LDA predicts that B4N2AsP in R3m (1 + 1 superlattice) has an average volume per atom of 9.0 Å^3/atom.
SevenNet-l3i5 (machine-learned potential) gives MnFePtNi in #99 an average volume per atom of 12.3 Å^3/atom.
PET-OMAD-S (machine-learned potential) predicts that copper in #225 has an average volume per atom of 11.3 Å^3/atom. Measurements on it find a volume of 11.81 Å³/atom (diffraction).
MACE-MPA-0 (machine-learned potential) predicts that ThPS in #129 has an average volume per atom of 21.2 Å^3/atom.
PET-MAD-S 1.6 (machine-learned potential) gives ZrNbSi$_2$ in #71 an average volume per atom of 17.0 Å^3/atom.
RPBE predicts that NiFe$_2$Co in #187 has an average volume per atom of 11.6 Å^3/atom.
PBE+D3(BJ) gives MoTaSe4 in P-6m2 an average volume per atom of 20.5 Å^3/atom.
rigid-ion Morse (force field) gives ordered SrZr$_{0.5}$Ti$_{0.5}$O$_3$ in #123 (superlattice period 2 + 2) an average volume per atom of 13.3 Å^3/atom.